| crystal | symmetry | case | theory | remark | result | measured |
|---|---|---|---|---|---|---|
| orthorhombic scandium niobate | #65 | - | LAK | - | calculated bandgap 2.59 eV | ScNbO4 (monoclinic wolframite-type, P2/c): band gap 4.8 eV (powder, UV-vis diffuse reflectance) |
| orthorhombic indium monosulfide | - | initial symmetry P21/c | DFT-PBE | - | calculated bandgap 0.92 eV | band gap 2.07 eV (orthorhombic, 4.2 K) |
| trigonal Cd2AsCl | #156 | P = 3 GPa | PBE+D3(BJ) | - | atomic volume 25.3 Å³/atom | - |
| AlB5P6 | Cm | -0.8% uniaxial strain along [100] | DFT-PBE | - | atomic volume 13.0 Å³/atom | - |
| orthorhombic Pb2PNbO6 | #25 | - | MACE-MPA-0 (machine-learned potential) | - | softest optical mode frequency at q = 0 (negative if unstable) -514.3 cm-1 | - |
| titanium dioxide(B) | #12 | - | LAK | - | directionally averaged hole effective mass (harmonic mean) 3.754 mₑ | TiO2 (anatase, I41/amd): hole mass 0.8 m_e (298 K) |
| zinc silicate-II | - | +0.75% (001) biaxial strain | mBJ | - | calculated direct band gap 4.985 eV | unstrained Zn2SiO4 (willemite, R-3): band gap 5.4 eV |
| trigonal Mo3NbS4Se4 | #156 | - | GFN1-xTB (tight binding) | without LO-TO splitting | maximum zone-center phonon frequency (no LO-TO splitting) 368 cm-1 | - |